MACE-MPA-0 (machine-learned potential) run on ordered AlP₀.₆As₀.₄ (C2) finished: isotropic shear modulus μ (Hill approximation) = 41.95 GPa, Young's modulus E in the Hill approximation = 109.4 GPa, Poisson's ratio (Hill) = 0.304, empirically estimated Vickers hardness = 6.334 GPa, polycrystalline longitudinal elastic wave velocity vl = 7.171 km/s, transverse acoustic velocity vT in polycrystalline form = 3.808 km/s
r2SCAN+D3(BJ) run on ordered MoSe₀.₅Te₁.₅ (Pm), +1.5% uniaxial strain parallel to [100] finished: lowest zone-center optical phonon frequency (negative if imaginary) = 99.36 cm^-1
r²SCAN run on chalcopyrite AgGaS₂ (I4̄2d), [110] axis strained by +2.4%, remaining dimensions unchanged finished: strain energy = 4.038 meV per atom, applied uniaxial stress (σ > 0 for tension) = 2.456 GPa
rev-vdW-DF2 run on Ga₃SeS₂ (P1̄) finished: hole conductivity effective mass (directional harmonic mean) = 0.339 m₀
rSCAN run on SnC (P4₂/mnm) finished: calculated minimum direct band gap = 1.273 eV
r²SCAN run on InGaAl₂Sb₂As₂ (Cm), +3.6% uniaxial strain parallel to [010] finished: strain energy = 9.048 meV per atom, applied uniaxial stress (σ > 0 for tension) = 2.891 GPa
DD-r2SCANH run on CdCN2 (R-3m) finished: calculated E_gap = 4.36 eV
PBEsol run on KNaAl₂Si₂ (P4mm) finished: ΔHf = -0.09 eV/atom
HSE06 run on ScCuZnAl (F4̄3m) finished: mean atomic volume = 15.6 Å³/atom
vdW-DF2 run on ordered Ga₀.₅Al₀.₅As (Pmm2) (remark: doubtful: it includes the strain energy of another functional's geometry) finished: ΔHf = -0.45 eV/atom
HSE06 run on LiBaSb (P6₃/mmc) finished: mean atomic volume = 31.8 Å³/atom [lab value: volume = 31.22 Å³/atom (293 K, diffraction)]
r²SCAN run on Rb₂CaMgSb₂ (P4̄m2) (remark: doubtful) finished: hole conductivity effective mass (directional harmonic mean) = 0.889 m₀